* ScGaN2 (P2/m): HSE lattice parameter along the a axis 5.313 angstrom, cell length b 3.091 angstrom, cell length c 7.572 angstrom, D_calc 5.717 g/cm³, mean nearest-neighbour distance 2.138 angstrom, lattice angle β of the conventional cell 90.94 deg
* InAl4BAs6 (P3m1): r²SCAN lattice parameter along the a axis 3.975 angstrom, cell length c 19.57 angstrom, D_calc 4.235 g/cm³, mean nearest-neighbour distance 2.382 angstrom
* CaPbC4N4S4 (C2): HSE lattice parameter along the a axis 10.04 angstrom, cell length b 6.433 angstrom, cell length c 8.116 angstrom, D_calc 3.038 g/cm³, mean nearest-neighbour distance 1.505 angstrom, lattice angle β of the conventional cell 89.92 deg
* AlBP2 (Pmn21): r²SCAN lattice parameter along the a axis 3.470 angstrom, cell length b 6.316 angstrom, cell length c 5.734 angstrom, D_calc 2.636 g/cm³, mean nearest-neighbour distance 2.075 angstrom, shortest B–neighbor distance in the first coordination shell 1.974 angstrom
* Mg3Cd3Se2Te4 (P3m1), (0001)-plane biaxial strain: +0.5%: r²SCAN lattice parameter along the a axis 4.515 angstrom, cell length c 21.88 angstrom, D_calc 4.638 g/cm³, mean nearest-neighbour distance 2.720 angstrom, shortest Te–neighbor distance in the first coordination shell 2.780 angstrom, maximum distance from Te to its first-shell neighbors 2.842 angstrom
* MgCd2Zn2S5 (Imm2): HSE lattice parameter along the a axis 3.985 angstrom, cell length b 3.986 angstrom, cell length c 28.47 angstrom, D_calc 3.967 g/cm³, mean nearest-neighbour distance 2.434 angstrom, shortest Cd–neighbor distance in the first coordination shell 2.528 angstrom
* SiSe2 (C2221): r²SCAN lattice parameter along the a axis 5.713 angstrom, cell length b 11.31 angstrom, cell length c 10.67 angstrom, D_calc 3.583 g/cm³, mean nearest-neighbour distance 2.285 angstrom; vs experiment: SiSe2 (phase not stated): density = 3.665 g/cm³
* Y2PdGe (Amm2): r²SCAN lattice parameter along the a axis 4.292 angstrom, cell length b 3.922 angstrom, cell length c 10.87 angstrom, D_calc 6.481 g/cm³, mean nearest-neighbour distance 2.874 angstrom
* Sc2ZrIn (P4/mmm), (001)-plane biaxial strain: +2%: r²SCAN lattice parameter along the a axis 3.410 angstrom, cell length c 8.040 angstrom, D_calc 5.256 g/cm³, mean nearest-neighbour distance 3.119 angstrom, shortest Sc–neighbor distance in the first coordination shell 3.098 angstrom, maximum distance from Sc to its first-shell neighbors 3.410 angstrom
* β-PtO2: r²SCAN lattice parameter along the a axis 4.513 angstrom, cell length b 4.547 angstrom, cell length c 3.157 angstrom, D_calc 11.64 g/cm³, mean nearest-neighbour distance 2.010 angstrom, mean bond length at the Pt site for 6-fold coordination 2.015 angstrom; vs experiment: a = 4.484, b = 4.539, c = 3.136 Å (experimental value quoted from Range et al. 1987, on the paper's own axes); PtO2 (P-3m1): density = 10.2 g/cm³
* B3AlP3As (Amm2): r²SCAN lattice parameter along the a axis 3.391 angstrom, cell length b 6.927 angstrom, cell length c 9.813 angstrom, D_calc 3.274 g/cm³, mean nearest-neighbour distance 2.070 angstrom, shortest As–neighbor distance in the first coordination shell 2.040 angstrom
* ScAuO2 (R-3m): HSE lattice parameter along the a axis 3.255 angstrom, cell length c 18.19 angstrom, D_calc 8.177 g/cm³, mean nearest-neighbour distance 2.061 angstrom